Simulation summary

AuSe2 in P2_1/m by HSE06+D3 (remark: without scattering by electrons) => HSE06 lattice thermal conductivity in the a direction at 300 K from the phonon BTE 1.35 W/mK, phononic thermal conductivity κph parallel to the crystallographic b axis at 300 K from the BTE at the HSE06 level 2.25 W/mK, lattice part of the thermal conductivity parallel to c at 300 K (Boltzmann transport theory, HSE06 hybrid DFT) 3.53 W/mK, BTE-calculated κ_latt in the direction of easiest heat flow at 300 K (DFT-HSE06) 3.56 W/mK, orientation-averaged phonon thermal conductivity at 300 K excluding phonon-isotope scattering (BTE with the HSE06 hybrid functional) 2.41 W/mK
CuNiMnO4 in Imma by DFT-HSE06 (remark: without scattering by spins, k-mesh untested) => HSE06 lattice thermal conductivity in the a direction at 300 K from the phonon BTE 3.52 W/mK, phononic thermal conductivity κph parallel to the crystallographic b axis at 300 K from the BTE at the HSE06 level 8.31 W/mK, lattice part of the thermal conductivity parallel to c at 300 K (Boltzmann transport theory, HSE06 hybrid DFT) 4.82 W/mK, orientation-averaged phonon thermal conductivity at 300 K excluding phonon-isotope scattering (BTE with the HSE06 hybrid functional) 5.58 W/mK, BTE-calculated κ_latt in the direction of easiest heat flow at 300 K (DFT-HSE06) 8.31 W/mK
PtGeTe in P2_13 by DFT-HSE06 => HSE06 lattice thermal conductivity in the a direction at 300 K from the phonon BTE 17.99 W/mK, phononic thermal conductivity κph parallel to the crystallographic b axis at 300 K from the BTE at the HSE06 level 17.99 W/mK, lattice part of the thermal conductivity parallel to c at 300 K (Boltzmann transport theory, HSE06 hybrid DFT) 17.99 W/mK, phonon mean free path at 50% cumulative lattice thermal conductivity at 300 K (BTE, HSE06) 116.0 nm, orientation-averaged phonon thermal conductivity at 300 K excluding phonon-isotope scattering (BTE with the HSE06 hybrid functional) 18.52 W/mK, proportion of heat-carrying phonon scattering due to 4-phonon interactions at 300 K (Peierls-Boltzmann equation, HSE06 hybrid functional) 2.6 %
NiV2Te2O10 in P-1 by DFT-HSE06 (remark: without scattering by spins) => HSE06 lattice thermal conductivity in the a direction at 300 K from the phonon BTE 1.94 W/mK, phononic thermal conductivity κph parallel to the crystallographic b axis at 300 K from the BTE at the HSE06 level 3.11 W/mK, lattice part of the thermal conductivity parallel to c at 300 K (Boltzmann transport theory, HSE06 hybrid DFT) 2.98 W/mK, orientation-averaged phonon thermal conductivity at 300 K excluding phonon-isotope scattering (BTE with the HSE06 hybrid functional) 2.71 W/mK, BTE-calculated κ_latt in the direction of easiest heat flow at 300 K (DFT-HSE06) 3.17 W/mK
titanite-type CaAlSiO4F by DFT-HSE06 => HSE06 lattice thermal conductivity in the a direction at 300 K from the phonon BTE 7.77 W/mK, phononic thermal conductivity κph parallel to the crystallographic b axis at 300 K from the BTE at the HSE06 level 6.88 W/mK, lattice part of the thermal conductivity parallel to c at 300 K (Boltzmann transport theory, HSE06 hybrid DFT) 5.55 W/mK, phonon mean free path at 50% cumulative lattice thermal conductivity at 300 K (BTE, HSE06) 15.8 nm, orientation-averaged phonon thermal conductivity at 300 K excluding phonon-isotope scattering (BTE with the HSE06 hybrid functional) 7.12 W/mK, proportion of heat-carrying phonon scattering due to 4-phonon interactions at 300 K (Peierls-Boltzmann equation, HSE06 hybrid functional) 8.6 %
GdMn3V4O12 in Im-3 by DFT-HSE06 (remark: without scattering by spins) => HSE06 lattice thermal conductivity in the a direction at 300 K from the phonon BTE 4.15 W/mK, phononic thermal conductivity κph parallel to the crystallographic b axis at 300 K from the BTE at the HSE06 level 4.15 W/mK, lattice part of the thermal conductivity parallel to c at 300 K (Boltzmann transport theory, HSE06 hybrid DFT) 4.15 W/mK, orientation-averaged phonon thermal conductivity at 300 K excluding phonon-isotope scattering (BTE with the HSE06 hybrid functional) 4.44 W/mK, BTE-calculated κ_latt in the direction of easiest heat flow at 300 K (DFT-HSE06) 4.15 W/mK
beta-Ga2O3 in C2/m by DFT-HSE06 => HSE06 lattice thermal conductivity in the a direction at 300 K from the phonon BTE 12.56 W/mK, phononic thermal conductivity κph parallel to the crystallographic b axis at 300 K from the BTE at the HSE06 level 20.67 W/mK, lattice part of the thermal conductivity parallel to c at 300 K (Boltzmann transport theory, HSE06 hybrid DFT) 15.57 W/mK, phonon mean free path at 50% cumulative lattice thermal conductivity at 300 K (BTE, HSE06) 67.4 nm, orientation-averaged phonon thermal conductivity at 300 K excluding phonon-isotope scattering (BTE with the HSE06 hybrid functional) 16.49 W/mK, proportion of heat-carrying phonon scattering due to 4-phonon interactions at 300 K (Peierls-Boltzmann equation, HSE06 hybrid functional) 5.7 %; vs experiment: thermal conductivity = 21 W/(m K) (β)
Cu2ZnIn2S5 in Cm by DFT-HSE06 => HSE06 lattice thermal conductivity in the a direction at 300 K from the phonon BTE 7.80 W/mK, phononic thermal conductivity κph parallel to the crystallographic b axis at 300 K from the BTE at the HSE06 level 8.27 W/mK, lattice part of the thermal conductivity parallel to c at 300 K (Boltzmann transport theory, HSE06 hybrid DFT) 7.49 W/mK, phonon mean free path at 50% cumulative lattice thermal conductivity at 300 K (BTE, HSE06) 197.2 nm, orientation-averaged phonon thermal conductivity at 300 K excluding phonon-isotope scattering (BTE with the HSE06 hybrid functional) 7.89 W/mK, proportion of heat-carrying phonon scattering due to 4-phonon interactions at 300 K (Peierls-Boltzmann equation, HSE06 hybrid functional) 17.9 %
GeO (germanium monoxide) in P2_12_12_1 by DFT-HSE06 => HSE06 lattice thermal conductivity in the a direction at 300 K from the phonon BTE 2.72 W/mK, phononic thermal conductivity κph parallel to the crystallographic b axis at 300 K from the BTE at the HSE06 level 2.68 W/mK, lattice part of the thermal conductivity parallel to c at 300 K (Boltzmann transport theory, HSE06 hybrid DFT) 2.86 W/mK, phonon mean free path at 50% cumulative lattice thermal conductivity at 300 K (BTE, HSE06) 17.8 nm, orientation-averaged phonon thermal conductivity at 300 K excluding phonon-isotope scattering (BTE with the HSE06 hybrid functional) 2.79 W/mK, proportion of heat-carrying phonon scattering due to 4-phonon interactions at 300 K (Peierls-Boltzmann equation, HSE06 hybrid functional) 5.1 %
ZnAl10O16 in R3m by DFT-HSE06 => HSE06 lattice thermal conductivity in the a direction at 300 K from the phonon BTE 21.64 W/mK, phononic thermal conductivity κph parallel to the crystallographic b axis at 300 K from the BTE at the HSE06 level 21.64 W/mK, lattice part of the thermal conductivity parallel to c at 300 K (Boltzmann transport theory, HSE06 hybrid DFT) 21.49 W/mK, phonon mean free path at 50% cumulative lattice thermal conductivity at 300 K (BTE, HSE06) 107.2 nm, orientation-averaged phonon thermal conductivity at 300 K excluding phonon-isotope scattering (BTE with the HSE06 hybrid functional) 22.14 W/mK, proportion of heat-carrying phonon scattering due to 4-phonon interactions at 300 K (Peierls-Boltzmann equation, HSE06 hybrid functional) 2.3 %
beta-silver aluminate by DFT-HSE06 => HSE06 lattice thermal conductivity in the a direction at 300 K from the phonon BTE 1.88 W/mK, phononic thermal conductivity κph parallel to the crystallographic b axis at 300 K from the BTE at the HSE06 level 2.20 W/mK, lattice part of the thermal conductivity parallel to c at 300 K (Boltzmann transport theory, HSE06 hybrid DFT) 2.16 W/mK, phonon mean free path at 50% cumulative lattice thermal conductivity at 300 K (BTE, HSE06) 14.7 nm, orientation-averaged phonon thermal conductivity at 300 K excluding phonon-isotope scattering (BTE with the HSE06 hybrid functional) 2.09 W/mK, proportion of heat-carrying phonon scattering due to 4-phonon interactions at 300 K (Peierls-Boltzmann equation, HSE06 hybrid functional) 30.3 %
elpasolite Rb2NaCrF6 by DFT-HSE06 (remark: without scattering by spins) => HSE06 lattice thermal conductivity in the a direction at 300 K from the phonon BTE 2.03 W/mK, phononic thermal conductivity κph parallel to the crystallographic b axis at 300 K from the BTE at the HSE06 level 2.03 W/mK, lattice part of the thermal conductivity parallel to c at 300 K (Boltzmann transport theory, HSE06 hybrid DFT) 2.03 W/mK, orientation-averaged phonon thermal conductivity at 300 K excluding phonon-isotope scattering (BTE with the HSE06 hybrid functional) 2.04 W/mK, BTE-calculated κ_latt in the direction of easiest heat flow at 300 K (DFT-HSE06) 2.03 W/mK
c-boron arsenide by DFT-HSE06 => HSE06 lattice thermal conductivity in the a direction at 300 K from the phonon BTE 1572.22 W/mK, phononic thermal conductivity κph parallel to the crystallographic b axis at 300 K from the BTE at the HSE06 level 1572.22 W/mK, lattice part of the thermal conductivity parallel to c at 300 K (Boltzmann transport theory, HSE06 hybrid DFT) 1572.22 W/mK, phonon mean free path at 50% cumulative lattice thermal conductivity at 300 K (BTE, HSE06) 1405.7 nm, orientation-averaged phonon thermal conductivity at 300 K excluding phonon-isotope scattering (BTE with the HSE06 hybrid functional) 1873.31 W/mK, proportion of heat-carrying phonon scattering due to 4-phonon interactions at 300 K (Peierls-Boltzmann equation, HSE06 hybrid functional) 24.0 %; vs experiment: thermal conductivity = 1200 W/(m K) (300 K), thermal conductivity = 1320 W/(m K) (295 K)
Cd2MnTe3 in P3m1 by DFT-HSE06 (remark: without scattering by spins) => HSE06 lattice thermal conductivity in the a direction at 300 K from the phonon BTE 6.25 W/mK, phononic thermal conductivity κph parallel to the crystallographic b axis at 300 K from the BTE at the HSE06 level 6.25 W/mK, lattice part of the thermal conductivity parallel to c at 300 K (Boltzmann transport theory, HSE06 hybrid DFT) 5.40 W/mK, orientation-averaged phonon thermal conductivity at 300 K excluding phonon-isotope scattering (BTE with the HSE06 hybrid functional) 6.05 W/mK, BTE-calculated κ_latt in the direction of easiest heat flow at 300 K (DFT-HSE06) 6.25 W/mK
Zn2TeO5 in C2/c by DFT-HSE06 => HSE06 lattice thermal conductivity in the a direction at 300 K from the phonon BTE 3.19 W/mK, phononic thermal conductivity κph parallel to the crystallographic b axis at 300 K from the BTE at the HSE06 level 2.43 W/mK, lattice part of the thermal conductivity parallel to c at 300 K (Boltzmann transport theory, HSE06 hybrid DFT) 4.14 W/mK, phonon mean free path at 50% cumulative lattice thermal conductivity at 300 K (BTE, HSE06) 11.4 nm, orientation-averaged phonon thermal conductivity at 300 K excluding phonon-isotope scattering (BTE with the HSE06 hybrid functional) 3.31 W/mK, proportion of heat-carrying phonon scattering due to 4-phonon interactions at 300 K (Peierls-Boltzmann equation, HSE06 hybrid functional) 17.5 %
Ag2MgGeO4 in I-4 by DFT-HSE06 => HSE06 lattice thermal conductivity in the a direction at 300 K from the phonon BTE 1.09 W/mK, phononic thermal conductivity κph parallel to the crystallographic b axis at 300 K from the BTE at the HSE06 level 1.09 W/mK, lattice part of the thermal conductivity parallel to c at 300 K (Boltzmann transport theory, HSE06 hybrid DFT) 0.94 W/mK, phonon mean free path at 50% cumulative lattice thermal conductivity at 300 K (BTE, HSE06) 3.6 nm, orientation-averaged phonon thermal conductivity at 300 K excluding phonon-isotope scattering (BTE with the HSE06 hybrid functional) 1.04 W/mK, proportion of heat-carrying phonon scattering due to 4-phonon interactions at 300 K (Peierls-Boltzmann equation, HSE06 hybrid functional) 36.1 %
Ga3AlP4 in I-42m by DFT-HSE06 => HSE06 lattice thermal conductivity in the a direction at 300 K from the phonon BTE 57.99 W/mK, phononic thermal conductivity κph parallel to the crystallographic b axis at 300 K from the BTE at the HSE06 level 57.99 W/mK, lattice part of the thermal conductivity parallel to c at 300 K (Boltzmann transport theory, HSE06 hybrid DFT) 58.77 W/mK, phonon mean free path at 50% cumulative lattice thermal conductivity at 300 K (BTE, HSE06) 826.9 nm, orientation-averaged phonon thermal conductivity at 300 K excluding phonon-isotope scattering (BTE with the HSE06 hybrid functional) 59.93 W/mK, proportion of heat-carrying phonon scattering due to 4-phonon interactions at 300 K (Peierls-Boltzmann equation, HSE06 hybrid functional) 8.0 %
wurtsalt ZnZrN2 in P3m1 by DFT-HSE06 => HSE06 lattice thermal conductivity in the a direction at 300 K from the phonon BTE 9.42 W/mK, phononic thermal conductivity κph parallel to the crystallographic b axis at 300 K from the BTE at the HSE06 level 9.42 W/mK, lattice part of the thermal conductivity parallel to c at 300 K (Boltzmann transport theory, HSE06 hybrid DFT) 8.90 W/mK, phonon mean free path at 50% cumulative lattice thermal conductivity at 300 K (BTE, HSE06) 23.0 nm, orientation-averaged phonon thermal conductivity at 300 K excluding phonon-isotope scattering (BTE with the HSE06 hybrid functional) 9.47 W/mK, proportion of heat-carrying phonon scattering due to 4-phonon interactions at 300 K (Peierls-Boltzmann equation, HSE06 hybrid functional) 8.7 %
Mg2GaSbN4 in Pmn2_1 by DFT-HSE06 => HSE06 lattice thermal conductivity in the a direction at 300 K from the phonon BTE 76.90 W/mK, phononic thermal conductivity κph parallel to the crystallographic b axis at 300 K from the BTE at the HSE06 level 50.33 W/mK, lattice part of the thermal conductivity parallel to c at 300 K (Boltzmann transport theory, HSE06 hybrid DFT) 63.06 W/mK, phonon mean free path at 50% cumulative lattice thermal conductivity at 300 K (BTE, HSE06) 337.8 nm, orientation-averaged phonon thermal conductivity at 300 K excluding phonon-isotope scattering (BTE with the HSE06 hybrid functional) 66.44 W/mK, relative weight of four-phonon processes in the scattering of heat-conducting phonons at 300 K with the HSE06 hybrid functional 2.43 %
Y2O2(O2) in C2/m by DFT-HSE06 => HSE06 lattice thermal conductivity in the a direction at 300 K from the phonon BTE 17.57 W/mK, phononic thermal conductivity κph parallel to the crystallographic b axis at 300 K from the BTE at the HSE06 level 17.81 W/mK, lattice part of the thermal conductivity parallel to c at 300 K (Boltzmann transport theory, HSE06 hybrid DFT) 15.28 W/mK, phonon mean free path at 50% cumulative lattice thermal conductivity at 300 K (BTE, HSE06) 43.3 nm, orientation-averaged phonon thermal conductivity at 300 K excluding phonon-isotope scattering (BTE with the HSE06 hybrid functional) 16.95 W/mK, proportion of heat-carrying phonon scattering due to 4-phonon interactions at 300 K (Peierls-Boltzmann equation, HSE06 hybrid functional) 3.3 %
Cu3In2GaSe6 in C2 by DFT-HSE06 => HSE06 lattice thermal conductivity in the a direction at 300 K from the phonon BTE 4.86 W/mK, phononic thermal conductivity κph parallel to the crystallographic b axis at 300 K from the BTE at the HSE06 level 5.32 W/mK, lattice part of the thermal conductivity parallel to c at 300 K (Boltzmann transport theory, HSE06 hybrid DFT) 5.37 W/mK, phonon mean free path at 50% cumulative lattice thermal conductivity at 300 K (BTE, HSE06) 199.2 nm, orientation-averaged phonon thermal conductivity at 300 K excluding phonon-isotope scattering (BTE with the HSE06 hybrid functional) 5.19 W/mK, proportion of heat-carrying phonon scattering due to 4-phonon interactions at 300 K (Peierls-Boltzmann equation, HSE06 hybrid functional) 16.0 %
Mg3ZnO4 in Pmn2_1 by DFT-HSE06 => HSE06 lattice thermal conductivity in the a direction at 300 K from the phonon BTE 31.08 W/mK, phononic thermal conductivity κph parallel to the crystallographic b axis at 300 K from the BTE at the HSE06 level 29.33 W/mK, lattice part of the thermal conductivity parallel to c at 300 K (Boltzmann transport theory, HSE06 hybrid DFT) 36.22 W/mK, phonon mean free path at 50% cumulative lattice thermal conductivity at 300 K (BTE, HSE06) 104.1 nm, orientation-averaged phonon thermal conductivity at 300 K excluding phonon-isotope scattering (BTE with the HSE06 hybrid functional) 34.46 W/mK, proportion of heat-carrying phonon scattering due to 4-phonon interactions at 300 K (Peierls-Boltzmann equation, HSE06 hybrid functional) 3.9 %
MgGe(BO3)2 in R-3 by DFT-HSE06 => HSE06 lattice thermal conductivity in the a direction at 300 K from the phonon BTE 20.46 W/mK, phononic thermal conductivity κph parallel to the crystallographic b axis at 300 K from the BTE at the HSE06 level 20.46 W/mK, lattice part of the thermal conductivity parallel to c at 300 K (Boltzmann transport theory, HSE06 hybrid DFT) 11.83 W/mK, phonon mean free path at 50% cumulative lattice thermal conductivity at 300 K (BTE, HSE06) 37.0 nm, orientation-averaged phonon thermal conductivity at 300 K excluding phonon-isotope scattering (BTE with the HSE06 hybrid functional) 18.44 W/mK, proportion of heat-carrying phonon scattering due to 4-phonon interactions at 300 K (Peierls-Boltzmann equation, HSE06 hybrid functional) 3.5 %
MgNiGe2O6 in C2/c by DFT-HSE06 (remark: without scattering by spins) => HSE06 lattice thermal conductivity in the a direction at 300 K from the phonon BTE 9.60 W/mK, phononic thermal conductivity κph parallel to the crystallographic b axis at 300 K from the BTE at the HSE06 level 9.15 W/mK, lattice part of the thermal conductivity parallel to c at 300 K (Boltzmann transport theory, HSE06 hybrid DFT) 15.32 W/mK, orientation-averaged phonon thermal conductivity at 300 K excluding phonon-isotope scattering (BTE with the HSE06 hybrid functional) 11.94 W/mK, BTE-calculated κ_latt in the direction of easiest heat flow at 300 K (DFT-HSE06) 17.05 W/mK
BaMnTeO6 in P312 by DFT-HSE06 (remark: without scattering by spins) => HSE06 lattice thermal conductivity in the a direction at 300 K from the phonon BTE 10.09 W/mK, phononic thermal conductivity κph parallel to the crystallographic b axis at 300 K from the BTE at the HSE06 level 10.09 W/mK, lattice part of the thermal conductivity parallel to c at 300 K (Boltzmann transport theory, HSE06 hybrid DFT) 4.42 W/mK, orientation-averaged phonon thermal conductivity at 300 K excluding phonon-isotope scattering (BTE with the HSE06 hybrid functional) 8.30 W/mK, BTE-calculated κ_latt in the direction of easiest heat flow at 300 K (DFT-HSE06) 10.09 W/mK
YSbO4 in P-1 by DFT-HSE06 => HSE06 lattice thermal conductivity in the a direction at 300 K from the phonon BTE 6.04 W/mK, phononic thermal conductivity κph parallel to the crystallographic b axis at 300 K from the BTE at the HSE06 level 5.87 W/mK, lattice part of the thermal conductivity parallel to c at 300 K (Boltzmann transport theory, HSE06 hybrid DFT) 4.37 W/mK, phonon mean free path at 50% cumulative lattice thermal conductivity at 300 K (BTE, HSE06) 34.5 nm, orientation-averaged phonon thermal conductivity at 300 K excluding phonon-isotope scattering (BTE with the HSE06 hybrid functional) 5.49 W/mK, proportion of heat-carrying phonon scattering due to 4-phonon interactions at 300 K (Peierls-Boltzmann equation, HSE06 hybrid functional) 7.0 %
Sc2TiO5 in Pnma by DFT-HSE06 => HSE06 lattice thermal conductivity in the a direction at 300 K from the phonon BTE 5.38 W/mK, phononic thermal conductivity κph parallel to the crystallographic b axis at 300 K from the BTE at the HSE06 level 7.29 W/mK, lattice part of the thermal conductivity parallel to c at 300 K (Boltzmann transport theory, HSE06 hybrid DFT) 6.18 W/mK, phonon mean free path at 50% cumulative lattice thermal conductivity at 300 K (BTE, HSE06) 17.8 nm, orientation-averaged phonon thermal conductivity at 300 K excluding phonon-isotope scattering (BTE with the HSE06 hybrid functional) 6.33 W/mK, relative weight of four-phonon processes in the scattering of heat-conducting phonons at 300 K with the HSE06 hybrid functional 5.1 %
Y2ZrO5 in Pnma by DFT-HSE06 => HSE06 lattice thermal conductivity in the a direction at 300 K from the phonon BTE 5.46 W/mK, phononic thermal conductivity κph parallel to the crystallographic b axis at 300 K from the BTE at the HSE06 level 7.30 W/mK, lattice part of the thermal conductivity parallel to c at 300 K (Boltzmann transport theory, HSE06 hybrid DFT) 6.28 W/mK, phonon mean free path at 50% cumulative lattice thermal conductivity at 300 K (BTE, HSE06) 33.3 nm, orientation-averaged phonon thermal conductivity at 300 K excluding phonon-isotope scattering (BTE with the HSE06 hybrid functional) 6.38 W/mK, relative weight of four-phonon processes in the scattering of heat-conducting phonons at 300 K with the HSE06 hybrid functional 4.2 %
TmCuTe2 in P3m1 by DFT-HSE06 => HSE06 lattice thermal conductivity in the a direction at 300 K from the phonon BTE 2.92 W/mK, phononic thermal conductivity κph parallel to the crystallographic b axis at 300 K from the BTE at the HSE06 level 2.92 W/mK, lattice part of the thermal conductivity parallel to c at 300 K (Boltzmann transport theory, HSE06 hybrid DFT) 2.34 W/mK, phonon mean free path at 50% cumulative lattice thermal conductivity at 300 K (BTE, HSE06) 56.0 nm, orientation-averaged phonon thermal conductivity at 300 K excluding phonon-isotope scattering (BTE with the HSE06 hybrid functional) 2.74 W/mK, proportion of heat-carrying phonon scattering due to 4-phonon interactions at 300 K (Peierls-Boltzmann equation, HSE06 hybrid functional) 12.3 %
Ba2Cu3O5 in Cmmm by DFT-HSE06 (remark: without scattering by spins) => HSE06 lattice thermal conductivity in the a direction at 300 K from the phonon BTE 6.74 W/mK, phononic thermal conductivity κph parallel to the crystallographic b axis at 300 K from the BTE at the HSE06 level 5.07 W/mK, lattice part of the thermal conductivity parallel to c at 300 K (Boltzmann transport theory, HSE06 hybrid DFT) 3.15 W/mK, orientation-averaged phonon thermal conductivity at 300 K excluding phonon-isotope scattering (BTE with the HSE06 hybrid functional) 5.01 W/mK, BTE-calculated κ_latt in the direction of easiest heat flow at 300 K (DFT-HSE06) 6.74 W/mK